First-principles data

MgLi2SiTe4 (I-42m) by TASK => calculated minimum direct band gap 2.562 eV
Au2MgSiSeTe3 (P1) by vdW-DF-cx => calculated minimum direct band gap 1.178 eV
KHgN3O6 (R3, no. 146) by CAM-B3LYP => calculated minimum direct band gap 7.184 eV
ordered AlP$_{0.875}$As$_{0.125}$ (Fmm2) by DFT-PBEsol => calculated minimum direct band gap 1.405 eV
CsKCa2Sb2 (P4mm) by hybrid DFT (HSE06) => calculated minimum direct band gap 2.144 eV, median of the optical transition energies 4.129 eV
HgBe7S5Se3 (P3m1) by DFT-PBEsol => calculated minimum direct band gap 1.163 eV
BN (P-6m2), +3% uniaxial strain along [1-100], other dimensions held by hybrid DFT (HSE06) => calculated minimum direct band gap 5.696 eV [observed: BN (hexagonal layered, P63/mmc): smallest direct gap = 6.36 eV (film, 300 K, photocurrent excitation spectroscopy)]
C$_{10}$Br$_{8}$N$_{2}$ (P2$_{1}$/c), at 2 GPa by r2SCAN+D3(BJ)-ATM => calculated minimum direct band gap 2.507 eV
BiBaPO$_{6}$ (P312) by hybrid DFT (HSE06) => calculated minimum direct band gap 3.201 eV
barium titanate (BaTiO$_{3}$) (Amm2) by WC => calculated minimum direct band gap 2.450 eV [observed: BaTiO3 (tetragonal, P4mm): smallest direct gap = 3.13 eV (single crystal, 298 K, from k^2 extrapolation, optical absorption edge)]
Al$_{3}$N$_{2}$P (Cmc2$_{1}$), on the lattice of Ga3N2P by vdW-DF-C09 => calculated minimum direct band gap 2.728 eV
SnGe5SeTe5 (Cm) by PBEsol0 => calculated minimum direct band gap 1.340 eV
tetragonal thallium indium ditelluride (I4/mcm), -3% biaxial strain in the (100) plane by HSE06@PBE => calculated minimum direct band gap 0.980 eV
In4GaN5 (I-4m2) by hybrid DFT (HSE06) => calculated minimum direct band gap 0.786 eV [observed: Ga0.2In0.8N (alloy, P63mc): band gap = 0.98 eV (film, 10 K, photoluminescence)]
silver gallium sulfide (AgGaS$_{2}$) (P3m1) by hybrid DFT (HSE06) => calculated minimum direct band gap 2.101 eV [observed: AgGaS2 (chalcopyrite, I-42d): band gap = 2.64 eV]
nitrogen (N) (P6$_{3}$/mmc), at 1 GPa by HSE06+D3 => calculated minimum direct band gap 8.974 eV, median of the optical transition energies 13.85 eV [observed: N2 (Pa-3): optical gap = 8.5 eV (film, 6 K, VUV absorption)]